TiSiC2 in P-4m2
functional: LDA
remark: doubtful: the gap is so narrow that the bands may be inverted
hole effective mass (harmonic mean over directions): 0.744 m_0

AlRu2Ti in #123
functional: r²SCAN
cell volume per atom: 14 A^3/atom

HfZr3N4 in P-6m2
functional: GGA-PBEsol
mean density of states in a window of roughly ±0.2 eV centred on EF: 0.292 states/eV per atom
Voigt–Reuss–Hill shear modulus: 165.2 GPa
polycrystalline Young's modulus (Hill): 411.2 GPa
elastic stiffness constant C11: 517.0 GPa
elastic stiffness constant C12: 147.2 GPa
elastic stiffness constant C13: 133.7 GPa

PdK2Br4 in #123, +3% uniaxial strain along [001]
functional: r²SCAN
strain energy: 1.636 meV/atom
tension-positive uniaxial stress: 0.552 GPa

alpha-MgH2 in #136, -1% uniaxial strain along [110]
functional: AM05
cell volume per atom: 10 A^3/atom
measured: unstrained MgH2 (P42/mnm): volume 10.27 Å³/atom (diffraction)

NbVCN in #156
functional: r²SCAN
mean density of states in a window of roughly ±0.2 eV centred on EF: 0.507 states/eV per atom
avg. Fermi velocity vF: 3.637 10⁵ m/s
unscreened plasma energy averaged over polarisation directions: 4.423 eV
ħω_p,ab: 4.463 eV
free-carrier plasma energy in the c direction: 4.343 eV
directionally averaged resistivity–mean free path product: 10.03 10⁻¹⁶ Ω m²

MoTiTa in #156, on the lattice of TaWMo
functional: GGA-PBEsol
mean density of states in a window of roughly ±0.2 eV centred on EF: 1.143 states/eV per atom
unscreened plasma energy averaged over polarisation directions: 5.267 eV
ħω_p,ab: 4.938 eV
free-carrier plasma energy in the c direction: 5.870 eV
directionally averaged resistivity–mean free path product: 7.445 10⁻¹⁶ Ω m²
ρλ perpendicular to the c-axis: 8.046 10⁻¹⁶ Ω m²

NiIrRu2 in #156
functional: r²SCAN
min. optical phonon freq. at Γ (imag. as negative): 107.2 1/cm

HfSiC2 in #156, -1.6% uniaxial strain along [1-100]
functional: LDA (VWN)
computed bandgap energy: 1.0 eV

AlInP2 in #156
functional: GGA-PBEsol
remark: without LO-TO splitting
highest optical phonon frequency at Γ: 411 1/cm

TiAgGa2 in I-4m2
functional: r²SCAN
mean density of states in a window of roughly ±0.2 eV centred on EF: 0.662 states/eV per atom
avg. Fermi velocity vF: 4.497 10⁵ m/s
Voigt–Reuss–Hill shear modulus: 44.57 GPa
polycrystalline Young's modulus (Hill): 117.8 GPa
elastic stiffness constant C11: 164.0 GPa
elastic stiffness constant C12: 104.8 GPa

L12 TaCo3 in Pm-3m, +2% uniaxial strain along [001], other dimensions held
functional: revPBE
mean density of states in a window of roughly ±0.2 eV centred on EF: 0.953 states/eV per atom
avg. Fermi velocity vF: 2.537 10⁵ m/s

GaInN2 in #156
functional: GGA-PBEsol
cell volume per atom: 13 A^3/atom

rocksalt BaS in #225
functional: GGA-PBE
computed bandgap energy: 2.2 eV
measured: band gap 3.81 eV (NaCl structure, 2 K, indirect, X-Gamma)

D022 Al3V
functional: GGA-PBE
remark: doubtful
mean density of states in a window of roughly ±0.2 eV centred on EF: 0.206 states/eV per atom

half-Heusler SnInLi in #216
functional: GGA-PBEsol
remark: without LO-TO splitting
highest optical phonon frequency at Γ: 224 1/cm